Crystal & Symmetry & System & Theory & Remark & Result & expt. \\
\hline
CaO$_8$TeZr$_2$ & Cmmm, No. 65 & P substitutional on O (next to 1 Ca, 1 O and 2 Zr), 12.5% P substitution & DFT (r2SCAN) & doubtful & maximum atom-resolved spin moment 0.565 Bohr magnetons & - \\
Ti$_3$Ge (titanium germanide) & Pm$\bar{3}$n, No. 223 & neutral Ti vacancy, Ge-rich limit, 32-atom supercell & DFT-PBEsol & - & energy of formation 0.87 eV & - \\
Sr$_3$MnNi$_2$O$_9$ (strontium manganese nickel oxide) & P$\bar{3}$m1, No. 164 & - & vdW-DF2 & - & electronic density of states near the Fermi level (within about 0.4 eV) 0.953 states/eV per atom; DOS spin polarization near E$_F$ 23.72 %; maximum atom-resolved spin moment 2.146 Bohr magnetons & - \\
LaFeAl$_{11}$ intermetallic & P$\bar{1}$, No. 2 & neutral H interstitial, 26-atom supercell, elemental reference states & PET-MAD-S 1.6 (machine-learned potential) & - & energy of formation 0.31 eV & - \\
Y$_5$ScPt$_6$ intermetallic & C2/m, No. 12 & neutral Y vacancy (next to 8 Pt, 2 Sc and 4 Y), 24 atoms/cell & vdW-DF-C09 & - & electronic density of states near the Fermi level (within about 0.4 eV) 0.586 states/eV per atom & - \\
Zr3SiN & Cmcm & In substituting for Si, 1 in 6 & DFT-PBEsol & - & electronic density of states near the Fermi level (within about 0.4 eV) 0.523 states/eV per atom & - \\
SrAl intermetallic & Cmcm, No. 63 & neutral O interstitial, 32 atoms/cell & DFT (r2SCAN) & - & largest atomic shift in the host crystal 0.200 Å & - \\
Ti$_3$Sn intermetallic & Pm$\bar{3}$m, No. 221 & La substitutional on Ti, substituted fraction x = 1/24 & r²SCAN+SOC & - & electronic density of states near the Fermi level (within about 0.4 eV) 1.297 states/eV per atom & - \\
SnSbO2Cl & Cmcm & - & DFT-PBEsol & - & compression modulus 61 GPa & - \\
YbCeSe$_3$ (ytterbium cerium selenide) & Cmcm, No. 63 & - & DFT-PBEsol & - & cell volume per atom 25.2 Å³/atom & volume 25.98 Å³/atom (diffraction) \\
Ge$_6$SSe$_6$Sn$_2$Te & Imm2, No. 44 & - & PET-OMat-S (machine-learned potential) & - & E$_{form}$ -0.24 eV/atom & - \\
hexagonal delafossite CuO$_2$Y (11$\bar{2}$0) surface & - & 5.3 Å thick film & hybrid DFT (HSE06) & - & calculated min. direct gap 3.153 eV & - \\
As$_3$GaIn$_4$Sb$_2$ & Cm, No. 8 & neutral In vacancy (site 2 of 4), 30-atom supercell, elemental reference states & r²SCAN+D4+SOC & doubtful: it includes the strain energy of another functional's geometry & energy of formation 3.22 eV & - \\
zirconium orthogermanate (ZrGeO$_4$) & I4$_1$/a, No. 88 & - & B3LYP & - & calculated max. energy gap near E$_F$ 5.945 eV; calculated energy of the lowest unoccupied state relative to the highest occupied state 5.945 eV & - \\
Rh$_2$ZnGe (rhodium zinc germanide) & P4/mmm, No. 123 & Ir substitutional on Rh, substituted fraction x = 1/16 & DFT (r2SCAN) & - & electronic density of states near the Fermi level (within about 0.4 eV) 0.392 states/eV per atom & - \\
Al3Ga3N5P & P1 & - & hybrid DFT (HSE06) & - & median photon energy of the optical transitions 8.271 eV; ΔH$_{mix}$ relative to Al$_6$N$_5$P (R3) and Ga$_6$N$_5$P (R3) -6.235 meV/atom & - \\